DFT results

| Crystal | Space group | experimental value | Method | Remark | Calculated band gap E_g [eV] |
|---|---|---|---|---|---|
| YMn2CmO3Te2 | C222 | - | r2SCANh | - | 1.93 |
| Y2Te2S | Immm | - | r2SCAN+rVV10 | - | 0.30 |
| Ga2O3 | I4/m | Ga2O3 (β, monoclinic): band gap = 4.6 eV (direct, approximate) | DD-RSH-CAM with spin-orbit coupling | - | 6.59 |
| Mg2FeH6 | Fm-3m | - | hybrid DFT (HSE06) | - | 4.25 |
| Na2CdZnBr4 | I-42m | - | GW (G0W0@HSE06) | - | 3.90 |
| KCO3 | P21212 | - | GW (G0W0@r2SCAN) | - | 8.93 |
| Mg2HfRh3 | P-3m1 | - | DFT (r2SCAN) | - | 0.00 |
| w-BN | - | BN (hexagonal, P63/mmc): band gap = 6.0 eV (direct) | DFT (r2SCAN) | - | 5.75 |
| FeGaB | I41/amd | - | DFT (r2SCAN) | - | 0.00 |
| BiRhRuO6 | Pmn21 | - | r2SCAN+rVV10 | - | 0.00 |
| Cs3TmSb2 | Ibam | - | hybrid DFT (HSE06) | 4f levels left out | 1.27 |
| KMn4As3 | P4/mmm | - | hybrid DFT (HSE06) | - | 1.21 |
| HgBe3O4 | Cm | - | r2SCAN+rVV10 | - | 1.79 |
| AgCd2AlO4 | I-42m | - | DFT (r2SCAN) | - | 0.27 |
| SiN2 | Pa-3 | - | DD-RSH-CAM | - | 7.34 |
| K4BN2Cl | C2/m | - | DFT (r2SCAN) | - | 1.96 |
| cubic perovskite PbZrO3 | - | - | G0W0 with spin-orbit coupling | - | 3.23 |
| alpha-SnWO4 | - | band gap = 1.7 eV (α, orthorhombic) | r2SCANh | - | 2.18 |
| HgZnSe2 | R3m | - | hybrid DFT (HSE06) | - | 0.76 |
| Ir2MnGa | Fm-3m | - | DFT (r2SCAN) | - | 0.00 |
| Zr3Os3Si2B | P-62m | - | DFT (r2SCAN) | - | 0.00 |
| CoGaB | P2/c | - | DFT (r2SCAN) | - | 0.00 |
| Au2ZrOSe4 | P21/m | - | r2SCAN+rVV10 | - | 0.20 |
| SrMn3O4 | P21 | - | r2SCAN+U | - | 1.68 |
| V2CrTcNiAlB4 | Pmm2 | - | DFT (r2SCAN) | - | 0.00 |
| Mo3O5 | P-1 | - | hybrid DFT (HSE06) | - | 0.92 |
| K2Si2O5·3H2O | R32 | - | hybrid DFT (HSE06) | - | 6.24 |
| hexagonal YMnO3 | P63cm | optical gap = 1.35 eV (powder, absorption edge) | r2SCAN+U | - | 1.30 |
| SrHfSnS5 | P21/m | - | DFT (r2SCAN) | - | 1.08 |
| spinel MnCr2S4 | Fd-3m | - | DFT (r2SCAN) | - | 1.45 |
| V2MoO8 | P21/m | - | hybrid DFT (HSE06) | - | 2.99 |
| CaHf2TaO6 | Immm | - | r2SCANh | - | 1.89 |